Computed values

[r2SCAN] Nb2O5 (space group Fdd2, orthorhombic) (remark: doubtful: it relaxed to a cell whose proportions differ from the given one's by over 8%): atomic volume = 22.6 A^3/atom; vs expt.: Nb2O5 (C2/c): volume 11.91 Å³/atom (diffraction)
[r2SCAN] ordered Mg0.5Zn0.5O (space group P4/mmm, tetragonal), 10 GPa: atomic volume = 9.1 A^3/atom
[vdW-DF2] BaRh2GeAs (space group I4mm, tetragonal), +1.5% (001) biaxial strain: atomic volume = 24.2 A^3/atom
[PET-OMat-S (machine-learned potential)] MgZn4SSe4 (space group R3m), at 4.5 GPa: atomic volume = 22.0 A^3/atom
[PBEsol] ordered InP0.8Sb0.2 (space group Cm, monoclinic), +3% uniaxial deformation along [100]: atomic volume = 27.4 A^3/atom
[r2SCAN] CaB2SiO6 (space group R-3, rhombohedral): atomic volume = 9.4 A^3/atom
[PET-OMat-S (machine-learned potential)] cubic MnZrF6 (space group Fm-3m, cubic), -1% (001) biaxial strain: atomic volume = 17.7 A^3/atom
[PET-OMAD-S+D3(BJ) (machine-learned potential)] NiAs-type MgSe, +0.75% (0001) biaxial strain: atomic volume = 19.7 A^3/atom
[r2SCAN] RhNiAl2 (space group Fm-3m, cubic): atomic volume = 12.6 A^3/atom
[PBEsol] MoPt5 (space group P2/m): atomic volume = 15.0 A^3/atom
[PBEsol] Al3BSb4 (space group Amm2, orthorhombic): atomic volume = 26.2 A^3/atom
[LDA] Cu2AuIn (space group P4/mmm, tetragonal): atomic volume = 14.6 A^3/atom
[r2SCAN] Mo2CuAl (space group I4/mmm, tetragonal): atomic volume = 14.4 A^3/atom
[PBEsol] Sc2HfN3 (space group Immm): atomic volume = 11.2 A^3/atom
[r2SCAN-L] ZrAuAl (space group P63mc, hexagonal): atomic volume = 18.8 A^3/atom
[PBEsol] In2SnTe (space group I-42d, tetragonal): atomic volume = 35.9 A^3/atom
[PET-OMAD-S+D3(BJ) (machine-learned potential)] ordered Cd0.75Mg0.25S0.75Se0.25 (space group P3m1, trigonal): atomic volume = 24.3 A^3/atom
[GFN1-xTB (tight binding)] ZrS3 (space group P21/m, monoclinic) (remark: doubtful: it relaxed to a cell whose proportions differ from the given one's by over 8%): atomic volume = 18.9 A^3/atom
[HSE06] ScMoSnN (space group P-3m1, trigonal): atomic volume = 15.6 A^3/atom
[PBEsol] LuZrTi2P2 (space group I4mm, tetragonal), -0.75% (001) biaxial strain: atomic volume = 16.4 A^3/atom
[HSEsol+SOC] ordered Ba0.4Sr0.4Ca0.2O (space group Cm, monoclinic): atomic volume = 17.6 A^3/atom
[PBEsol] BAl4SbAs4 (space group Imm2, orthorhombic), 6 GPa: atomic volume = 20.4 A^3/atom
[PBEsol] CsRb2Ir3Te6 (space group Cm, monoclinic): atomic volume = 29.2 A^3/atom
[r2SCAN] TaNb2W3 (space group P4/mmm, tetragonal): atomic volume = 16.8 A^3/atom
[optB86b-vdW] Heusler FeCo2Ga: atomic volume = 11.4 A^3/atom; vs expt.: volume 11.80 Å³/atom (diffraction)
[r2SCAN] ScCuS2 (space group R-3m, rhombohedral): atomic volume = 21.7 A^3/atom; vs expt.: ScCuS2 (P3m1): volume 18.40 Å³/atom (diffraction)
[PET-OMAD-S+D3(BJ) (machine-learned potential)] TlMgScI2Br4 (space group C2, monoclinic): atomic volume = 31.9 A^3/atom
[LAK] ordered Ga0.75Al0.25P (space group P-4m2, tetragonal), -0.75% (001) biaxial strain: atomic volume = 20.8 A^3/atom
[r2SCAN+SOC] ordered AlTlS0.5Se1.5 (space group P3m1, trigonal), -1% (0001) biaxial strain: atomic volume = 22.7 A^3/atom
[PBEsol] ordered Sc0.5In0.25Ga0.25N (space group R3m, rhombohedral), +0.8% uniaxial deformation along [0001]: atomic volume = 11.1 A^3/atom
[PBEsol] ordered W0.5Mo0.5 (space group Cmme, orthorhombic): atomic volume = 15.5 A^3/atom
[PBEsol] ZnMn2SnO6 (space group R3): atomic volume = 10.6 A^3/atom